Q: What does MACE-MPA-0 (machine-learned potential) give for Sr2Ag (Pnnm)?
A: The heat of formation is -0.17 eV/atom.

Q: What does PBEsol give for CdBa₃O₄ (Cmmm)?
A: The min. optical phonon freq. at Γ (imag. as negative) is -122.4 cm^-1, the average electronic part of the relative permittivity is 4.791 and the mean long-wavelength refractive index is 2.189.

Task: estimate the PBEsol result for Cd2Zn5S7 (R3m).
Answer: heat of formation -0.75 eV/atom

Q: What does MS-B86bl give for GaInNb₄ (C2/m)?
A: The heat of formation is -0.11 eV/atom.

In experiments on ZnMgO2 (alloy, P63mc), the band gap is 4.5 eV (film).
Q: What does r2SCAN0 give for ZnMgO₂ (P-4m2) (ε_biax = -1.5% in the (001) plane)?
A: The computed min. direct gap is 4.485 eV.

Task: estimate the HSE06 result for MoCs₂O₂S₂ (C2/c).
Answer: heat of formation -1.60 eV/atom

Q: What does PET-OMat-S (machine-learned potential) give for Sc2RhNi (P4/mmm) (remark: without LO-TO splitting)?
A: The highest Γ-point phonon frequency is 304 cm^-1.

Task: estimate the HSE06 result for CuHg2GaS4 (I-4).
Answer: computed min. direct gap 0.979 eV

Task: estimate the PET-OMAD-S (machine-learned potential) result for Ga₄BSb₅ (Imm2).
Answer: Debye temperature from elastic wave velocities 257.3 K

Q: What does HSE06 give for K2La2SSe3 (P3m1) (remark: doubtful)?
A: The reciprocal of the direction-averaged inverse hole effective mass is 0.744 mₑ.

Task: estimate the HSEsol result for Zn₂CoZr₃ (P4/mmm) (remark: not the ground state; doubtful).
Answer: atomic volume 17.0 Å^3/atom

Q: What does DD-r2SCANH give for ullmannite-type BiIrSe?
A: The computed VBM–CBM gap is 1.03 eV.

Experiment gives Ag3Hg4 (phase not stated) a formation enthalpy of -1.3 kJ/mol.
Task: estimate the PBEsol result for Ag₃Hg₄ (I4/mmm).
Answer: heat of formation 0.02 eV/atom

Q: What does PET-OMAD-S (machine-learned potential) give for MnTi₇Ge₄ (C2/m) (ε_biax = -0.8% in the (001) plane)?
A: The atomic volume is 15.0 Å^3/atom.

Task: estimate the HSE03 result for Hf4Sn2Bi3Sb3 (Fmm2).
Answer: atomic volume 24.8 Å^3/atom

Task: estimate the MACE-MPA-0 (machine-learned potential) result for zinc blende HgSe (F-43m) (uniaxial strain ∥ [111]: -1%).
Answer: min. optical phonon freq. at Γ (imag. as negative) 104.7 cm^-1